Task: estimate the GGA-PBEsol result for PtSi2 (space group Fm-3m).
Answer: average volume per atom 15.9 Å3/atom

Task: estimate the HSE06 hybrid DFT result for Ti7Cr (space group Cmmm).
Answer: average volume per atom 16.5 Å3/atom

Q: What does r2SCAN meta-GGA give for Pd6GeSi2 (space group P-6)?
A: The average volume per atom is 14.4 Å3/atom.

Experimentally, KH2N (P21/m) has a volume of 13.86 Å³/atom (diffraction).
Q: What does r2SCAN meta-GGA give for KH2N (space group P21/m)?
A: The average volume per atom is 13.1 Å3/atom.

Task: estimate the SevenNet-l3i5 (machine-learned potential) result for ZnLa3O (space group Pm-3m).
Answer: average volume per atom 26.3 Å3/atom

In experiments on RbCuO (I4/m), the volume is 22.12 Å³/atom (diffraction).
Q: What does r2SCAN meta-GGA give for RbCuO (space group Cmcm)?
A: The average volume per atom is 23.5 Å3/atom.

Experiment gives unstrained CdS (F-43m) a volume of 24.81 Å³/atom (diffraction).
Task: estimate the PET-OMAD-S (machine-learned potential) result for hawleyite (CdS) (under uniaxial strain of +2% in the [001] direction).
Answer: average volume per atom 24.8 Å3/atom

Task: estimate the r2SCAN meta-GGA result for IrNiGe (space group P4/nmm).
Answer: average volume per atom 13.2 Å3/atom

Q: What does r2SCAN+D4 give for Cs3RbAs4H4 (space group P1)?
A: The average volume per atom is 28.1 Å3/atom.

Q: What does PET-OMat-S+D3(BJ) (machine-learned potential) give for KInS (space group P21/m)?
A: The average volume per atom is 29.6 Å3/atom.

Q: What does r2SCAN meta-GGA give for LaMgZn2 (space group Amm2)?
A: The average volume per atom is 23.5 Å3/atom.

Q: What does r2SCAN+D3(BJ)-ATM give for Hf4TiS6Se4 (space group P3m1)?
A: The average volume per atom is 23.1 Å3/atom.

Experiment gives LaInO3 (Pnma) a volume of 13.97 Å³/atom (295 K, diffraction).
Q: What does GGA-PBEsol give for LaInO3 (space group R-3c)?
A: The average volume per atom is 13.9 Å3/atom.

Q: What does GGA-PBEsol give for LiTiPdIn (space group F-43m)?
A: The average volume per atom is 15.5 Å3/atom.

Task: estimate the MS2 result for RuB (space group P-6m2).
Answer: average volume per atom 9.9 Å3/atom

Q: What does GGA-PBEsol give for Fr2KBiH2F4 (space group I4/mmm)?
A: The average volume per atom is 22.1 Å3/atom.

Q: What does r2SCAN meta-GGA give for Pb4Cd2S3Se3 (space group C2/m)?
A: The average volume per atom is 25.9 Å3/atom.

In experiments on unstrained HfSiO4 (I41/amd), the volume is 10.73 Å³/atom (diffraction).
Q: What does OFR2 give for hafnon (HfSiO4) (ε_biax = +1.5% in the (001) plane)?
A: The average volume per atom is 10.9 Å3/atom.

Q: What does HSE06 hybrid DFT give for Cd3AlB8 (space group P6/mmm)?
A: The average volume per atom is 10.4 Å3/atom.

Q: What does HSE06 hybrid DFT give for Zr4Nb3 (space group I4/mmm)?
A: The average volume per atom is 20.6 Å3/atom.

Task: estimate the r2SCAN-L result for Pd2AuSn2 (space group P3m1).
Answer: average volume per atom 20.1 Å3/atom

Task: estimate the r2SCAN meta-GGA result for Cs2SnCl2I2 (space group I4/mmm) (ε_biax = -0.8% in the (100) plane).
Answer: average volume per atom 42.5 Å3/atom

Task: estimate the PET-OMat-S (machine-learned potential) result for Mg2RuGa3 (space group R-3m).
Answer: average volume per atom 17.0 Å3/atom

Task: estimate the LAK result for Ta2As (space group P-62m).
Answer: average volume per atom 17.2 Å3/atom